Calculated properties

At the r2SCAN+rVV10 level, orthorhombic CuSbTe2 in Pnma shows a bulk modulus of 41 GPa.

According to r2SCAN+U, delafossite CuFeO2 (remark: without LO-TO splitting) has a highest zone-center phonon frequency of 687 cm-1. Measurements on CuFeO2 (R-3m) find a highest zone-centre phonon of 692 cm⁻¹ (delafossite 3R rhombohedral, single crystal, 300 K, polarized micro-Raman).

At the r2SCAN level, monoclinic BaLa3LuSi3O13 in P21 shows a density of 5.82 g/cm³, an energy above competing phases of 18 meV/atom and a cohesive energy of 6.81 eV/atom.

According to r2SCAN, quasi-harmonic to first order, tetragonal WSi2 in I4/mmm has a mean linear thermal expansion at 300 K by r2SCAN of 6.4 10⁻⁶/K, a mean linear thermal expansion from 300 to 1000 K by r2SCAN of 7.2 10⁻⁶/K, a mean Grüneisen parameter at 300 K by r2SCAN of 1.67 and a thermal pressure coefficient at 300 K by r2SCAN of 4.38 MPa/K. In experiments on it, the linear thermal expansion coefficient is 8.28 10⁻⁶/K (C11b).

According to r2SCAN, the (102) surface of BaMgBiH in P4/nmm has an ionization energy of 3.7 eV.

At the r2SCAN level, cubic MgCu3 in Pm-3m shows a volume of 13 Å³/atom.

At the r2SCAN+rVV10 level, the (10-17) surface of BaCdS2 in R-3m shows a surface energy of 0.6 J/m2.

According to r2SCAN, tetragonal Sr21La6O26 in I4/mmm has a bulk modulus of 95 GPa.

At the r2SCAN level, hexagonal TiRuGe in P-62m shows a density of 8.22 g/cm³, an energy above competing phases of 55 meV/atom, a cohesive energy of 5.63 eV/atom and a states at Fermi level of 0.60 per eV per atom.

At the r2SCAN's bands fitted to HSE06's (with spin-orbit coupling) level, hexagonal CdI in P63/mmc (temperature: 600, bands: hse06, carriers: holes, doping: 19) shows a band gap of the bands used, in HSE06 with spin-orbit coupling of 2.50 eV.

At the r2SCAN+rVV10, for one domain at 0 K level, orthorhombic Mg3Te2I2 in Pmn21 shows a size of the longitudinal piezoelectric coefficient d along c of 12.2 pC/N.

According to G0W0 from r2SCAN, cubic Ga3Al in Pm-3m has a lifetime of electrons at 2 eV by G0W0 of 16.7 fs, an inelastic mean free path of electrons at 2 eV by G0W0 of 30.4 nm, an inelastic mean free path of electrons at 5 eV by G0W0 of 5.0 nm, a lifetime of holes at 2 eV by G0W0 of 14.7 fs and an inelastic mean free path of holes at 2 eV by G0W0 of 21.9 nm.

At the PBEsol, with HSE06's band energies level, trigonal Zn4GeO6 in P3 (carriers: electrons) shows an acoustic phonons' share of the electrons' resistance, to the nearest 5% of 5 % and an electrons' density-of-states mass on HSE06's bands of 0.31 mₑ.

According to HSE06, monoclinic Cu3NiO4 in C2/m (temperature: 300) (remark: without scattering by spins, k-mesh untested) has a lattice thermal conductivity in its best direction at 300 K by the Boltzmann equation in HSE06 of 83.41 W/(m K), a mean lattice thermal conductivity with one isotope of each element at 300 K by the Boltzmann equation in HSE06 of 67.70 W/(m K), a lattice thermal conductivity along a at 300 K by the Boltzmann equation in HSE06 of 64.14 W/(m K), a lattice thermal conductivity along b at 300 K by the Boltzmann equation in HSE06 of 83.41 W/(m K) and a lattice thermal conductivity along c at 300 K by the Boltzmann equation in HSE06 of 47.92 W/(m K).

According to HSE06, monoclinic Cu2MnS2 in C2 has a theoretical band gap of 2.0 eV.

At the r2SCAN level, V2Os7C in P-3m1 shows a depth of absorption at 30.4 nm by TDDFT of 20.0 nm, a depth of absorption at 58.4 nm by TDDFT of 3.9 nm, a reflectance at 30.4 nm by TDDFT of 1.05 % and a reflectance at 58.4 nm by TDDFT of 38.6 %.